1. GeSi9 (space group Cm), -2% uniaxial strain along [010]: GFN1-xTB (tight binding) effective mass of electrons 0.37 m0
2. intermetallic Ti2NbWCo8 (space group Pmm2, orthorhombic): DFT (PBEsol) (remark: doubtful) total magnetic moment per atom 0.18 μ_B/atom
3. ordered W0.5Mo0.5S2 (space group R3m, rhombohedral), +2.4% biaxial strain in the (0001) plane: PBE+D3(BJ) effective mass of electrons 0.60 m0
4. WTi3Se2Te6 (space group P3m1): DFT-LDA DOS within ~0.4 eV of EF 0.613 states/eV per atom
5. ordered Ta0.5Nb0.5Co2 (space group F-43m, cubic), +1% uniaxial strain along [001]: DFT (PBE) V/N 12.7 Å³ per atom
6. yttrium indium aluminum oxide (YInAl2O6) (space group P-3m1, trigonal): DFT (PBEsol) hole effective mass mh* harmonically averaged over directions 1.617 m0, Voigt–Reuss–Hill shear modulus 88.10 GPa, modulus of elasticity (Hill average) 228.9 GPa, C11 279.6 GPa, C12 135.3 GPa
7. SnPb2SeTe2 (space group P-3m1, trigonal): DFT-LDA (remark: doubtful: the gap is so narrow that the bands may be inverted) hole effective mass mh* harmonically averaged over directions 0.095 m0
8. ordered Sn0.5Si0.5O2 (space group P21, monoclinic): MACE-MPA-0+D3(BJ) (machine-learned potential) Voigt–Reuss–Hill shear modulus 26.79 GPa, modulus of elasticity (Hill average) 61.32 GPa, ν (Hill average) 0.145, longitudinal acoustic velocity (polycrystalline average) 4.039 km s⁻¹, speed of sound (shear waves, polycrystal) 2.603 km s⁻¹, θD from the mean sound velocity 346.9 K
9. zirconium molybdenum sulfide (ZrMoS4) (space group P-6m2, hexagonal): GFN1-xTB (tight binding) (remark: doubtful: it relaxed to a cell whose proportions differ from the given one's by over 8%) C33 75.91 GPa, C44 7.30 GPa
10. titanium tantalum niobium nitride (TiTa2NbN4) (space group R3m, rhombohedral): PET-MAD-S 1.6 (machine-learned potential) Voigt–Reuss–Hill shear modulus 103.0 GPa, modulus of elasticity (Hill average) 270.3 GPa, C11 349.0 GPa, C12 150.2 GPa, C13 199.9 GPa, C33 365.8 GPa
11. wurtzite MgO (space group P63mc, hexagonal): r2SCAN meta-GGA εs 5.8; vs measured: MgO (Fm-3m): static permittivity 9.65 (298 K, dielectric measurement)
12. indium gallium oxide (InGaO3) (space group R-3, rhombohedral), +1.12% shear strain between [1-100] and [11-20]: DFT (PBE) effective mass of electrons 0.17 m0